| crystal | symmetry | case | experimental value | functional | remark | result |
|---|---|---|---|---|---|---|
| cubic lithium hydride (LiH) | Fm-3m, no. 225 | (001) biaxial strain, ε = -1% | unstrained LiH (Fm-3m): electronic permittivity 3.61, refractive index 1.9847 (at 589.2 nm, 298 K, prism refraction) | DFT-PBEsol | - | lowest ω_opt(Γ) (< 0 if imaginary) 602.9 cm^-1; ⟨ε∞⟩ 4.755; isotropically averaged refractive index n(λ → ∞) 2.180; birefringence (ne − no) 0.027 |
| orthorhombic magnesium germanium nitride | Pna21, no. 33 | - | - | PET-OMat-S (machine-learned potential) | - | volume per atom 12.1 Å³/atom |
| monoclinic hafnium zirconium titanium selenide (HfZrTi2Se8) | Pm, no. 6 | - | - | MACE-MPA-0+D3(BJ) (machine-learned potential) | - | lowest ω_opt(Γ) (< 0 if imaginary) 61.62 cm^-1 |
| rhombohedral calcium tin fluoride (CaSnF4) | R-3m, no. 166 | - | - | HSE06@PBE | - | theoretical Eg^dir 4.987 eV |
| orthorhombic magnesium metasilicate (MgSiO3) | Imm2, no. 44 | - | - | DFT-PBEsol | - | average electron effective mass 0.37 m0 |
| tetragonal sodium bismuth hafnium oxide (NaBiHf2O6) | P4/mmm, no. 123 | - | - | DFT-PBE | - | theoretical Eg^dir 2.623 eV |
| B2 LaCd | - | - | - | WC | - | density of states within about 0.2 eV of the Fermi energy 1.380 states/eV per atom; average band velocity magnitude at EF 3.043 10⁵ m/s |
| trigonal cadmium magnesium sulfide (Cd2MgS3) | P3m1, no. 156 | ε_biax = +3.6% in the (0001) plane, all other strains zero | - | DFT-PBEsol | - | hole eff. mass (directional harmonic avg.) 0.468 m0; strain energy 24.82 meV/atom; avg. in-plane stress (+ = tension) 4.319 GPa |
| trigonal Cd2SSe | P3m1, no. 156 | - | - | r²SCAN+D3(BJ) | - | theoretical band gap 1.05 eV |
| wurtzite boron monophosphide | - | - | BP (diamond-like, F-43m): bulk modulus 174 GPa | PET-OMat-S (machine-learned potential) | - | bulk modulus 157 GPa |
| rutile SnO2 | P42/mnm | +1.5% uniaxial strain along [001] | unstrained SnO2 (rutile, P42/mnm): highest zone-centre phonon 782 cm⁻¹ (single crystal, B2g) | SevenNet-0 (machine-learned potential) | without LO-TO splitting | top zone-centre optical mode 696 cm^-1 |
| rhombohedral LaKSTe | R3m, no. 160 | - | - | DFT-HSE06 | - | theoretical band gap 2.42 eV |
| rhombohedral Ga2PBr | R3m, no. 160 | - | - | rev-vdW-DF2 | - | volume per atom 26.6 Å³/atom |
| t-zirconium oxide | - | [100] axis strained uniaxially by +1.6% | ZrO2 (tetragonal, P42/nmc): smallest direct gap 5.87 eV (film, nanostructure, 5 nm layers in Al2O3 nanolaminate, Al2O3 absorption subtracted, optical transmission and reflection) | HSE06@PBE | - | theoretical Eg^dir 6.117 eV |
| cubic platinum bismuth telluride (PtBiTe) | P213, no. 198 | (001) biaxial strain, ε = +1% | - | DFT-PBE | - | volume per atom 26.1 Å³/atom |
| tetragonal CoPtMnNi intermetallic | P4mm, no. 99 | - | - | DFT-PBE | - | formation energy from the elements -0.02 eV/atom |